Computed values

When Ni3Fe (Fm-3m) is calculated with BLYP, the average vF is 2.566 10⁵ m/s and the maximum local spin moment is 2.792 Bohr magnetons. As measured, Ni3Fe (Pm-3m) has an ordered moment of 2.75 μB (for Fe, neutron diffraction). When HfTiN2 (P-6m2) (ε_biax = -3% in the (11-20) plane) is calculated with rSCAN (remark: doubtful), the average vF is 4.462 10⁵ m/s. When RbLiAu2 (P4/mmm) is calculated with PBE+D3(BJ) (remark: doubtful), the average vF is 6.206 10⁵ m/s. We ran GGA-PBE on NaSb (P63/mmc) (starting from the NiAs-type structure) (remark: doubtful) and found that its average vF is 3.328 10⁵ m/s. When TaSi (P63/mmc) (4.5 GPa) is calculated with optB88-vdW (remark: doubtful), the average vF is 3.801 10⁵ m/s. We ran revTPSS on PdAu2Bi (P3m1) (at 8 GPa) (remark: doubtful) and found that its average vF is 8.112 10⁵ m/s. When LaIn3 (Pm-3m) is calculated with vdW-DF-cx (remark: doubtful), the average vF is 5.873 10⁵ m/s. We ran LAK on ZrN (P63/mmc) (starting from the P-3m1 structure) (remark: doubtful) and found that its average vF is 4.506 10⁵ m/s. We ran rVV10 on L12-ordered Cu3Ag (remark: doubtful) and found that its average vF is 8.636 10⁵ m/s. We ran GGA-PBEsol on GdPd3 (Pm-3m) (ε_biax = -0.8% in the (110) plane) and found that its average vF is 4.681 10⁵ m/s, its maximum local spin moment is 6.804 Bohr magnetons, its E(ε) − E(0) is 1.736 meV atom⁻¹ and its average in-plane normal stress (+ tensile, − compressive) is -1.961 GPa. When LiCuF2 (P4/mmm) is calculated with GGA-PBE, the average vF is 1.979 10⁵ m/s. When TiMoN2 (P-3m1) (fixed ZrMoN2 cell) is calculated with GGA-PBEsol, the average vF is 3.370 10⁵ m/s. When MnCo3 (P4/mmm) (ε_biax = +1% in the (001) plane) is calculated with GGA-PBEsol, the average vF is 2.040 10⁵ m/s, the spin polarisation near the Fermi level is -42.09 %, the maximum local spin moment is 2.969 Bohr magnetons, the E(ε) − E(0) is 1.526 meV atom⁻¹ and the average in-plane normal stress (+ tensile, − compressive) is 2.123 GPa. Measurements on unstrained Co0.75Mn0.25 (alloy, Fm-3m) find an ordered moment of 0.6 μB (for Co, average moment). We ran GGA-PBEsol on InBSb2 (P-4m2) ([001] axis strained by +3%, remaining dimensions unchanged) and found that its average vF is 4.724 10⁵ m/s, its E(ε) − E(0) is 7.019 meV atom⁻¹ and its longitudinal stress in uniaxial tension (+) or compression (−) is 2.938 GPa. When WAl2 (Fm-3m) is calculated with GGA-PBE, the average vF is 3.762 10⁵ m/s. We ran GGA-PBEsol on Zn (Fmmm) (remark: doubtful) and found that its average vF is 15.39 10⁵ m/s.